DFT results

PBEsol run on Ca2SnSb2 (Immm) (remark: without LO-TO splitting) finished: highest-frequency Γ mode without LO–TO splitting = 192 cm-1
PET-OMAD-S (machine-learned potential) run on ordered CdS0.75Te0.25 (Cm), -1.5% [100] uniaxial strain, lateral dimensions fixed (remark: without LO-TO splitting) finished: highest-frequency Γ mode without LO–TO splitting = 285 cm-1
PET-OMat-S (machine-learned potential) run on tetragonal SiS2, +1.6% (001) biaxial strain (remark: without LO-TO splitting) finished: highest-frequency Γ mode without LO–TO splitting = 526 cm-1 [lab value: unstrained SiS2 (bulk chain structure of edge-sharing tetrahedra, Ibam): highest zone-centre phonon = 630 cm⁻¹ (Raman)]
PBEsol run on VGeAs (I4mm), on the lattice of NbGeAs (remark: without LO-TO splitting) finished: highest-frequency Γ mode without LO–TO splitting = 214 cm-1
r2SCAN run on TlGeSbBr6 (P312) (remark: without LO-TO splitting) finished: highest-frequency Γ mode without LO–TO splitting = 175 cm-1
PET-OMAD-S (machine-learned potential) run on Ga2Al2BSb5 (R3m) (remark: without LO-TO splitting) finished: highest-frequency Γ mode without LO–TO splitting = 540 cm-1
SevenNet-l3i5 (machine-learned potential) run on TiAgZnAl (F-43m) (remark: without LO-TO splitting) finished: highest-frequency Γ mode without LO–TO splitting = 209 cm-1
PET-OMat-S (machine-learned potential) run on Au2SnSb2 (R-3m) (remark: without LO-TO splitting) finished: highest-frequency Γ mode without LO–TO splitting = 109 cm-1
GFN1-xTB (tight binding) run on InGaAsP (P-4m2) (remark: without LO-TO splitting) finished: highest-frequency Γ mode without LO–TO splitting = 348 cm-1
LDA run on CsClF6 (R-3) (remark: without LO-TO splitting) finished: highest-frequency Γ mode without LO–TO splitting = 601 cm-1
PBEsol run on AuIn4AlSe8 (P-42m) (remark: without LO-TO splitting) finished: highest-frequency Γ mode without LO–TO splitting = 354 cm-1
MEAM (force field) run on MoPt3 (Pmmn), -0.8% (100) biaxial strain (remark: without LO-TO splitting) finished: highest-frequency Γ mode without LO–TO splitting = 236 cm-1